## AgAsF4 in Pmn2_1
AM05 results
remark: doubtful: it includes the strain energy of another functional's geometry
enthalpy of formation: -1.58 eV per atom

## YZnGa2 in P4/nmm
PBEsol results
V/N: 19.0 Å3/atom

## MnCo3Pt2Ni2 in P-4m2, at 8 GPa
PBEsol results
V/N: 11.5 Å3/atom

## U2Rh2Sn in P4/mbm, +4.5% biaxial strain in the (001) plane, other dimensions held
r²SCAN results
DOS within ~0.2 eV of EF: 1.158 states/eV per atom
degree of spin polarisation around EF: 52.02 %
largest single-site spin moment (m_max): 1.993 μB
experiment: unstrained U2Rh2Sn (P4/mbm): ordered moment 0.5 μB (single crystal, for U, single-crystal neutron diffraction)

## Ba3RuFe2Se9 in P-3m1
OFR2 results
remark: doubtful: it includes the strain energy of another functional's geometry
enthalpy of formation: -0.87 eV per atom

## wurtzite InP in P63mc
Vashishta (force field) results
V/N: 25.8 Å3/atom
experiment: InP (F-43m): volume 25.41 Å³/atom (diffraction)

## Cs2Hg2Br2I3Cl in Pm, +1.6% uniaxial strain along [001], other dimensions held
SOGGA results
remark: doubtful: the cell may not be fully relaxed
hole effective mass mh* harmonically averaged over directions: 2.017 m_0

## HfNb3C2P2 in P3m1
AM05 results
V/N: 13.7 Å3/atom

## In3B2As5 in Imm2
MS0 results
remark: doubtful: the gap is so narrow that the bands may be inverted
electron band mass: 0.04 m_0

## PaRu2In in Fm-3m, -0.8% biaxial strain in the (001) plane
PET-MAD-S 1.6 (machine-learned potential) results
remark: without LO-TO splitting
maximum zone-center phonon frequency (no LO-TO splitting): 168 cm⁻¹

## Fe7TlN2 in P4/mmm
HSE06 results
largest single-site spin moment (m_max): 2.914 μB

## Sc2Ag2Cu2CdIn in P-4m2
r²SCAN results
bulk modulus B: 99 GPa

## beta-SnS
TASK results
median optical transition energy: 3.717 eV

## Hf2S3Te in C2/m
MS0 results
remark: doubtful: it includes the strain energy of another functional's geometry
enthalpy of formation: -1.44 eV per atom

## RuRh4Ni5 in P3m1, +2.25% biaxial strain in the (0001) plane
PBEsol results
remark: doubtful
net magnetic moment μ: 0.37 μB per atom

## Ge2Hg2STe3 in P4/mmm, on the lattice of Ge2Sn2STe3
r²SCAN results
mean nearest-neighbour distance: 2.712 Å
mean distance d_avg of the 6 nearest atoms from the Hg site: 3.028 Å

## TiTe2 in P63mc
optB86b-vdW+SOC results
DOS within ~0.2 eV of EF: 0.536 states/eV per atom

## PtS in P42/mmc, -1.5% biaxial strain in the (001) plane
LDA results
V/N: 17.7 Å3/atom
experiment: unstrained PtS (P42/mmc): volume 18.36 Å³/atom (diffraction)

## Au8Ag in I4/mmm, +1% uniaxial strain along [110], other dimensions held
PET-OMat-S (machine-learned potential) results
strain energy Es: 0.939 meV/atom
axial stress under uniaxial loading (tensile positive): 1.666 GPa

## CdHgZn4O6 in P3m1
PBEsol results
Voigt–Reuss–Hill shear modulus: 22.84 GPa
Hill-averaged Young's modulus: 64.47 GPa
elastic stiffness constant C11: 149.6 GPa
elastic stiffness constant C12: 94.29 GPa
elastic stiffness constant C13: 101.8 GPa
elastic stiffness constant C33: 222.4 GPa

## Nb2FeZn in P4/mmm
OFR2 results
enthalpy of formation: 0.01 eV per atom

## RuAuP in F-43m
PET-OMat-S (machine-learned potential) results
bulk modulus B: 173 GPa

## WMoS2Se2 in P3m1
HSE06+D3(BJ) results
calculated bandgap: 1.37 eV
experiment: WMoS2Se2 (alloy, P63/mmc): optical gap 1.74 eV (nanostructure, UV-Vis absorbance)

## Hf5FeZn4 in P4/mmm
PBEsol results
elastic stiffness constant C44: 65.05 GPa
Poisson's ratio νH in the Hill approximation: 0.330
speed of sound (longitudinal, polycrystalline): 4.111 km/s
polycrystalline transverse sound velocity: 2.072 km/s
elastic Debye temperature θD: 269.8 K

## YSeCl in Pmmn
MACE-MPA-0+D3(BJ) (machine-learned potential) results
Voigt–Reuss–Hill shear modulus: 13.54 GPa
Hill-averaged Young's modulus: 34.77 GPa
Poisson's ratio νH in the Hill approximation: 0.284

## HgMgSeTe in Pmn2_1
PBEsol results
bulk modulus B: 43 GPa

## GaBP2 in P3m1, +0.8% biaxial strain in the (11-20) plane
PBEsol results
strain energy Es: 1.841 meV/atom
mean in-plane stress σ∥ (positive = tensile): 2.247 GPa

## Hg3Be5S7Se in P3m1
r²SCAN results
V/N: 18.7 Å3/atom

## Na4GaCl5 in C2/m, -1% biaxial strain in the (001) plane
PBEsol results
calculated bandgap: 3.59 eV

## WIr2Co in I4/mmm, spins up-down-up-down
PBEsol results
DOS within ~0.4 eV of EF: 1.050 states/eV per atom

## TiZrSnS6 in R-3, R-3 order with 0% unlike pairs
r²SCAN+rVV10 results
energy relative to the R3 ordering: -10.11 meV/atom

## CoFe3Ni4 in P4/mmm, +4.5% shear strain between [100] and [001]
PBEsol results
remark: doubtful
DOS within ~0.2 eV of EF: 0.764 states/eV per atom
degree of spin polarisation around EF: -45.59 %
strain energy Es: 10.02 meV/atom